Calculated properties

We ran PBEsol on MoRu [Pmma, No. 51] and found that its volume is 14.3 Å³/atom.
We ran r²SCAN+D4 on ordered Cd₀.₇₅Zn₀.₂₅S₀.₇₅Te₀.₂₅ [P3m1, No. 156] and found that its volume is 25.8 Å³/atom.
We ran SevenNet-0 (machine-learned potential) on Sn₃NO₄F₃ [R3, No. 146] and found that its volume is 18.7 Å³/atom.
We ran OFR2 on RuRhAu₂ [F222, No. 22] and found that its volume is 15.2 Å³/atom.
When ordered Ta₀.₅Nb₁.₅Se [P4mm, No. 99] (ε_biax = -3% in the (001) plane) is calculated with vdW-DF3-opt2, the volume is 18.3 Å³/atom.
We ran EAM (force field) on Mo₃Ni₂ [C2/m, No. 12] and found that its volume is 14.3 Å³/atom.
When NiSbTe [Pmn21] is calculated with r²SCAN+SOC, the volume is 22.1 Å³/atom.
We ran r2SCAN on PtRh3Cu2Al6 [I4mm] and found that its volume is 13.3 Å³/atom.
We ran r2SCAN on Zn₃SSe₂ [Immm, No. 71] and found that its volume is 17.9 Å³/atom.
We ran r2SCAN on ordered Mg₀.₂₅Cd₀.₂₅Hg₀.₅Te [P3m1, No. 156] and found that its volume is 35.0 Å³/atom.
When ordered Sr₀.₅Ca₀.₅ZrO₃ [Imm2, No. 44] is calculated with rigid-ion Morse (force field), the volume is 13.6 Å³/atom.
When YCo₂SiAs [I4mm, No. 107] is calculated with HISS, the volume is 14.9 Å³/atom.
We ran rev-vdW-DF2 on Ba2AgCuSb2 [P-6m2] and found that its volume is 31.2 Å³/atom.
We ran HSE06 on Pb₃SeTe₂ [P3̄m1, No. 164] and found that its volume is 32.8 Å³/atom.
When NbAsP [P-1] is calculated with PBEsol, the volume is 16.8 Å³/atom.
In the lab, MgV2O6 (C2/m) shows a volume of 11.28 Å³/atom (diffraction). We ran r²SCAN+D3(BJ) on magnesium metavanadate [Amm2, No. 38] and found that its volume is 14.6 Å³/atom.
We ran r2SCAN on ordered In₀.₅Al₀.₅Sb [R3m, No. 160] (+1.6% [112̄0] uniaxial strain) and found that its volume is 32.5 Å³/atom.
When Ti₂ZrN₃ [I4/mmm, No. 139] is calculated with LDA, the volume is 10.1 Å³/atom.
When La2SH4 [R-3m] is calculated with TM, the volume is 14.4 Å³/atom.
We ran r2SCAN on CsGaSe₂ [C2/c, No. 15] and found that its volume is 35.0 Å³/atom.
When Rh₃Zn₂Sb [P3̄m1, No. 164] (+3% [112̄0] uniaxial strain) is calculated with r²SCAN+SOC, the volume is 14.7 Å³/atom.
When Zr₃Pd₄As₄ [I4̄2m, No. 121] is calculated with MS1, the volume is 20.1 Å³/atom.
We ran rMS-RPBEl on Heusler Fe₂MnGa (remark: not the ground state; doubtful) and found that its volume is 11.8 Å³/atom.
We ran PET-OMat-S (machine-learned potential) on ordered Sn₀.₅Ge₀.₅ [P6̄m2, No. 187] (-1.5% [0001] uniaxial strain) and found that its volume is 29.8 Å³/atom.
When Au₂Ge₂BiSb [Pm, No. 6] is calculated with r²SCAN+SOC, the volume is 22.9 Å³/atom.
When SrPb₅S₆ [C2/m, No. 12] is calculated with r²SCAN+SOC, the volume is 26.8 Å³/atom.
When unstrained Ba3Nb2O8 (R-3m) is measured, the volume is 17.29 Å³/atom (diffraction). We ran PBEsol on palmierite-type Ba3Nb2O8 [R-3m] (-1% biaxial strain in the (10-10) plane) and found that its volume is 16.8 Å³/atom.
We ran MACE-MPA-0 (machine-learned potential) on Hg2Cu3 [C2/m] and found that its volume is 16.1 Å³/atom.
We ran r²SCAN+D3(BJ) on HgB2C8N8 [P-3m1] (+1.5% biaxial strain in the (0001) plane) and found that its volume is 16.8 Å³/atom.
When ordered Mg₀.₇₅Cd₀.₂₅O [R3̄m, No. 166] is calculated with PBEsol+D3(BJ)+U, the volume is 10.0 Å³/atom.
We ran r2SCAN on ZrRh2Cu [Fm-3m] and found that its volume is 15.0 Å³/atom.
When Ta2Ru [P-3m1] is calculated with HSE06, the volume is 16.2 Å³/atom.